Calculated properties

- beta-Zn2V2O7 (space group C2/m), -1.2% uniaxial strain along [100]: GW (G₀W₀@PBE) theoretical minimum direct band gap 3.863 eV
- pyrochlore gadolinium stannate, -1.5% biaxial strain in the (001) plane: DFT (PBE) density 7.589 g cm⁻³, average nearest-neighbor distance 2.128 Å, shortest Sn nearest-neighbour distance 2.067 Å, maximum first-shell bond length around tin 2.077 Å, out-of-plane strain normal to (001) 1.070 %
- Zn2SnGeO6 (space group C2/m, No. 12), +2% uniaxial strain along [001]: DFT (r2SCAN) theoretical E_gap 2.05 eV
- Ag2TaNbO6 (space group R3, No. 146): HSE06@PBE theoretical minimum direct band gap 3.995 eV
- CdHg3STe3 (space group Pmm2, No. 25), +2.25% uniaxial strain along [100], other dimensions held: PET-OMAD-S (machine-learned potential) energy difference ΔE with respect to the unstrained lattice 3.201 meV/atom, uniaxial stress (tension positive) 1.402 GPa
- WSiC2 (space group R3m): PET-MAD-S 1.6 (machine-learned potential) (remark: without LO-TO splitting) highest optical phonon frequency at Γ 789 cm-1
- VW3 (space group Cmmm, No. 65), -1% biaxial strain in the (001) plane: PET-MAD-S 1.6 (machine-learned potential) average volume per atom 15.2 Å3/atom
- Cs2Pb2Br3Cl3 (space group R-3m, No. 166), +2% biaxial strain in the (0001) plane: PBEsol+D3(BJ) energy difference ΔE with respect to the unstrained lattice 1.896 meV/atom, mean in-plane normal stress in the tension-positive convention 0.444 GPa
- PbHgSeTe (space group R3m): PET-OMat-S (machine-learned potential) average volume per atom 30.0 Å3/atom
- TaVS2Se2 (space group P3m1): r2SCAN+rVV10 N(E) within ~0.2 eV of E_F 0.435 states/eV per atom, spin polarization around the Fermi energy 11.44 %, largest single-site spin moment (m_max) 1.066 μ_B
- monoclinic sodium hydroxide, -3% uniaxial strain along [100]: DFT (PBE) energy difference ΔE with respect to the unstrained lattice 2.609 meV/atom, uniaxial stress (tension positive) -2.324 GPa
- Pt4Ge3Si3 (space group Pm, No. 6): DFT (PBEsol) cell parameter a 6.140 Å, lattice parameter b 3.357 Å, c lattice constant 16.09 Å, density 10.84 g cm⁻³, average nearest-neighbor distance 2.434 Å, lattice angle β of the conventional cell 90.06 deg
- tungsten mononitride (space group P63mc, No. 186): DFT (PBE) cell parameter a 2.918 Å, c lattice constant 6.459 Å, density 13.79 g cm⁻³, average nearest-neighbor distance 2.005 Å; vs experiment: WN (hexagonal, P-6m2): density 15940 kg/m³
- CuPt-ordered In2AsSb: DFT (PBEsol) density 5.637 g cm⁻³, average nearest-neighbor distance 2.686 Å, cell parameter a 4.459 Å, c lattice constant 21.88 Å, average nearest-neighbor distance at the 4-coordinate In site 2.734 Å
- ZnGeN2 (space group P21/c): DFT (LDA) (remark: doubtful: it includes the strain energy of another functional's geometry) energy relative to the Pna21 phase 84.20 meV/atom
- TiMo2SnS8 (space group C2/m, No. 12), +0.75% uniaxial strain along [100]: GFN1-xTB (tight binding) (remark: doubtful: it relaxed to a cell whose proportions differ from the given one's by over 8%) N(E) within ~0.4 eV of E_F 0.676 states/eV per atom, energy difference ΔE with respect to the unstrained lattice 0.292 meV/atom, uniaxial stress (tension positive) 0.377 GPa
- Fe2P-type MnFeP: DFT (r2SCAN) formation energy per atom -0.55 eV/atom
- Li2TiMoO6 (space group Pmm2, No. 25): DFT (PBE) density 3.336 g cm⁻³, average nearest-neighbor distance 1.821 Å, cell parameter a 3.742 Å, lattice parameter b 7.519 Å, c lattice constant 4.488 Å, average nearest-neighbor distance at the 5-coordinate Mo site 1.862 Å
- moissanite-6H (silicon carbide): hybrid DFT (HSE06) theoretical E_gap 2.93 eV; vs experiment: band gap 3.0 eV (6H, 298 K)
- YLuO3 (space group P3m1, No. 156), -1% biaxial strain in the (0001) plane: PBE0@PBE theoretical minimum direct band gap 6.663 eV
- Si2CO6 (space group C2, No. 5), +2.4% uniaxial strain along [010], other dimensions held: DFT (LDA) average nearest-neighbor distance 1.482 Å, shortest Si nearest-neighbour distance 1.609 Å, maximum first-shell bond length around silicon 1.640 Å
- GeSb2S4, sheet, +2.4% uniaxial strain in its plane, at right angles to a shortest lattice vector: r2SCAN+rVV10 (remark: doubtful) EA 5.07 eV
- BiSbTe (space group P3m1), +1.5% uniaxial strain along [1-100]: PET-MAD-S 1.6 (machine-learned potential) energy difference ΔE with respect to the unstrained lattice 0.585 meV/atom, uniaxial stress (tension positive) 0.402 GPa
- CoTi (space group Pm-3m, No. 221): DFT (r2SCAN) (remark: doubtful) net spin moment 0.43 μB/atom
- Fe2CoPd (space group Cmmm): DFT (LDA) N(E) within ~0.2 eV of E_F 0.836 states/eV per atom, spin polarization around the Fermi energy -43.19 %, largest single-site spin moment (m_max) 2.680 μ_B
- WTiO4 (space group Cmmm, No. 65): DFT (LDA) N(E) within ~0.2 eV of E_F 0.564 states/eV per atom
- Pb4SSe2Te (space group R3m, No. 160): DFT (PBE) (remark: doubtful) directionally averaged hole effective mass (harmonic mean) 0.140 m0
- Na6AsPS4Se4 (space group P1, No. 1), -0.5% biaxial strain in the (001) plane: PBE+D3(BJ) theoretical minimum direct band gap 0.991 eV
- gallium (space group Im-3m, No. 229): WC (remark: doubtful) mean Fermi speed 15.72 10⁵ m/s
- Ge2N2O (space group Cmc21, No. 36), +1.6% biaxial strain in the (001) plane, other dimensions held: PET-OMat-S (machine-learned potential) energy difference ΔE with respect to the unstrained lattice 5.960 meV/atom, mean in-plane normal stress in the tension-positive convention 4.051 GPa
- rocksalt yttrium nitride: DFT (LDA) average volume per atom 14.0 Å3/atom; vs experiment: volume 14.50 Å³/atom (diffraction)
- MnFePt (space group Fmm2, No. 42), -4.5% uniaxial strain along [001]: DFT (PBE) N(E) within ~0.4 eV of E_F 1.113 states/eV per atom, largest single-site spin moment (m_max) 2.589 μ_B, uniaxial stress (tension positive) -6.224 GPa